Simulation summary

formula	space group	system	theory	theoretical band gap [eV]	measured
NaTa3O8	Pmmn	-	HSEsol	4.59	-
Sr2ZrHfO6	P4/mmm, tetragonal	-	PBEsol	3.36	-
NbMoS4	P-6m2	+0.75% uniaxial strain along [11-20]	GFN1-xTB (tight binding)	0.00	-
GeVN2F2	Pm, monoclinic	-	r2SCAN	0.52	-
TiN	P6_3/mmc, hexagonal	in the unit cell of ZrN	revTPSS	0.00	unstrained TiN (rock-salt (B1), Fm-3m): band gap 0 eV (a metal, no gap)
chalcopyrite CuGaSe2	-	uniaxial strain ε = -0.5% along [001]	PBE+D3(BJ)	0.17	unstrained CuGaSe2 (chalcopyrite, I-42d): band gap 1.68 eV (300 K)
CsRbLi4Cl6	C2/m, monoclinic	+0.5% (001) biaxial strain	GLLB-SC	9.19	-
PbBr2	Cmce, orthorhombic	+0.5% (001) biaxial strain	GW (G₀W₀@LDA)	3.75	unstrained PbBr2 (Pnma): band gap 4.1 eV (8 K, two-photon excitation spectroscopy)
ScAuO2	R-3m, rhombohedral	at 10 gigapascals	PBE0	3.09	-
Cd6S3SeTe2	P3m1	-	HSEsol	0.81	-
GaAl2P3	Cm, monoclinic	-	PBE0@PBE	3.04	-
Ag2Al3	P-3m1, trigonal	uniaxial strain ε = -1.5% along [0001]	r2SCAN+D4	0.00	-
SnWO5	I4mm	at 3 GPa	HSE06@PBE	3.94	-
RbYV2O6	P4/mmm	-	HSE06	0.00	-
LiBiBr4	-	sheet, -0.5% biaxial strain in its plane	HSE06	3.34	-
HfSn3O8	Pm	+1.6% uniaxial strain along [100], other dimensions held	vdW-DF-cx	2.08	-
WPH	P-6m2	-	r2SCAN+rVV10	0.00	-
GdBi2O4I	P4/mmm, tetragonal	at 4 gigapascals	PBEsol	1.13	-
beta-Ge3N4	P6_3/m, hexagonal	-	PBE0@PBE	4.17	-
Cd3In	Immm	+0.8% uniaxial strain along [100]	PBE+D3(BJ)	0.00	-
ScIn2GaO6	R3	-	HSE06	4.24	-
ZrO2	P4_2/nmc, tetragonal	uniaxial strain ε = +2% along [100]	GW (G₀W₀@PBE)	5.42	unstrained ZrO2 (tetragonal, P42/nmc): band gap 5.8 eV
LiAlSn2P4	I-4, tetragonal	-	r2SCAN	1.45	-
Zn4Te3S	Cm, monoclinic	-	HSE06@PBE	1.47	-